Computed values

Within HSE06@PBE, PbF₄ in I4/mmm is found to have a calculated smallest direct gap of 4.316 eV.
As measured, bulk MgO (Fm-3m) has a band gap of 7.8 eV. Within r2SCAN meta-GGA, the (110) surface of MgO in F-43m (21.2 Å film) is found to have a calculated smallest direct gap of 3.838 eV.